{"compound": "fcc Pt", "method": "GGA-PBE", "volume per atom [Å³ per atom]": 16, "observed": "volume 15.08 Å³/atom (diffraction)"}
{"compound": "CSi7", "space_group": "R3m", "method": "PET-OMat-S (machine-learned potential)", "volume per atom [Å³ per atom]": 18}
{"compound": "GaInO3", "space_group": "#155", "method": "GGA-PBE", "volume per atom [Å³ per atom]": 12, "observed": "GaInO3 (P63/mmc): volume 11.42 Å³/atom (diffraction)"}
{"compound": "NbTaLi2O6", "space_group": "#146", "system": "-1.5% isotropic strain within the (0001) plane", "method": "GGA-PBE", "volume per atom [Å³ per atom]": 11}
{"compound": "Li2NCl", "space_group": "#187", "method": "GGA-PBE", "volume per atom [Å³ per atom]": 13}
{"compound": "Cr2Mo4CN5", "space_group": "#156", "system": "-3.6% isotropic strain within the (0001) plane", "method": "SevenNet-0 (machine-learned potential)", "volume per atom [Å³ per atom]": 9}
{"compound": "Ti2VMoSe8", "space_group": "#10", "method": "rev-vdW-DF2", "volume per atom [Å³ per atom]": 21}
{"compound": "cubic perovskite AlLaO3", "system": "+1% isotropic strain within the (111) plane", "method": "RPBE+D3", "volume per atom [Å³ per atom]": 11, "observed": "unstrained AlLaO3 (Pm-3m): volume 11.11 Å³/atom (diffraction)"}
{"compound": "wurtzite GaN", "space_group": "P63mc", "method": "GGA-PBE", "volume per atom [Å³ per atom]": 12, "observed": "volume 11.52 Å³/atom (diffraction)"}
{"compound": "ZnSn2CaO4", "space_group": "#107", "system": "+1% isotropic strain within the (001) plane", "method": "PBE+D3(BJ)", "volume per atom [Å³ per atom]": 18}
{"compound": "ferruccite (NaBF4)", "space_group": "Cmcm", "method": "PBE+D3(BJ)", "volume per atom [Å³ per atom]": 12, "observed": "volume 12.11 Å³/atom (diffraction)"}
{"compound": "Al2Nb3Ti3C4", "space_group": "#156", "method": "SevenNet-l3i5 (machine-learned potential)", "volume per atom [Å³ per atom]": 13}
{"compound": "Ni2FeGe", "space_group": "#123", "system": "-1% isotropic strain within the (001) plane", "method": "GGA-PBEsol", "remark": "not the ground state", "volume per atom [Å³ per atom]": 11}
{"compound": "Ge2InSbTe5", "space_group": "#156", "system": "under uniaxial strain of +1.5% in the [1-100] direction", "method": "rVV10", "volume per atom [Å³ per atom]": 32}
{"compound": "GeSiC2", "space_group": "R3m", "method": "PET-MAD-S 1.6+D3(BJ) (machine-learned potential)", "volume per atom [Å³ per atom]": 11}
{"compound": "Ga3InAs4", "space_group": "#8", "system": "-0.8% isotropic strain within the (100) plane", "method": "GGA-PBE", "volume per atom [Å³ per atom]": 25}
{"compound": "cubic GaP", "method": "GFN1-xTB (tight binding)", "volume per atom [Å³ per atom]": 23, "observed": "volume 20.24 Å³/atom (diffraction)"}
{"compound": "WMoN2", "space_group": "P-6m2", "system": "-1% biaxial strain in the (0001) plane", "method": "PET-MAD-S 1.6 (machine-learned potential)", "volume per atom [Å³ per atom]": 10}
{"compound": "Pd2Ni6GeSi7", "space_group": "Pm", "system": "-1.5% uniaxial strain along [010]", "method": "GGA-PBEsol", "volume per atom [Å³ per atom]": 13}
{"compound": "AlIn3N4", "space_group": "#6", "system": "+0.75% isotropic strain within the (100) plane", "method": "GFN1-xTB (tight binding)", "volume per atom [Å³ per atom]": 16}
{"compound": "FeTiLa2O6", "space_group": "#123", "method": "GGA-PBE", "volume per atom [Å³ per atom]": 12}
{"compound": "wurtzite ZnO", "space_group": "P63mc", "method": "DFT-LDA", "volume per atom [Å³ per atom]": 12, "observed": "volume 11.90 Å³/atom (293 K, diffraction)"}
{"compound": "AlGaN2", "space_group": "#156", "system": "-1.6% isotropic strain within the (10-10) plane", "method": "PET-MAD-S 1.6 (machine-learned potential)", "volume per atom [Å³ per atom]": 11}
{"compound": "WNb", "space_group": "#11", "method": "PET-OMAD-S (machine-learned potential)", "volume per atom [Å³ per atom]": 17}
{"compound": "NbTaC2", "space_group": "#187", "method": "GGA-PBE", "volume per atom [Å³ per atom]": 13}
{"compound": "InScO3", "space_group": "#155", "system": "-4.5% isotropic strain within the (0001) plane", "method": "RPBE", "volume per atom [Å³ per atom]": 12}
{"compound": "InScY2N4", "space_group": "#160", "method": "MACE-MPA-0 (machine-learned potential)", "volume per atom [Å³ per atom]": 14}
{"compound": "AlFe", "space_group": "#221", "system": "+2% isotropic strain within the (001) plane", "method": "GGA-PBE", "volume per atom [Å³ per atom]": 12, "observed": "unstrained AlFe (Pm-3m): volume 12.32 Å³/atom (diffraction)"}
{"compound": "Mo3WN4", "space_group": "#10", "method": "GGA-PBEsol", "volume per atom [Å³ per atom]": 10}
{"compound": "In2PAs", "space_group": "#122", "system": "+1.6% isotropic strain within the (100) plane", "method": "GFN1-xTB (tight binding)", "volume per atom [Å³ per atom]": 28}
{"compound": "Ti", "space_group": "#191", "method": "PET-MAD-S 1.6 (machine-learned potential)", "volume per atom [Å³ per atom]": 17, "observed": "Ti (P63/mmc): volume 17.66 Å³/atom (diffraction)"}
{"compound": "BaSnZr2O6", "space_group": "Pmm2", "system": "+0.5% biaxial strain in the (001) plane", "method": "GGA-PBEsol", "volume per atom [Å³ per atom]": 15}